Within GGA-PBE, Al<sub>2</sub>GaP<sub>3</sub> [Cmc2<sub>1</sub>] (Cmc21 ordering, 44% unlike pairs) is found to have a volume of 20.9 Å³/atom.

TiPt [P4/mmm] was studied in MACE-MPA-0 (machine-learned potential), where its volume equals 15.9 Å³/atom. When TiPt (Pm-3m) is measured, the volume is 16.26 Å³/atom (diffraction).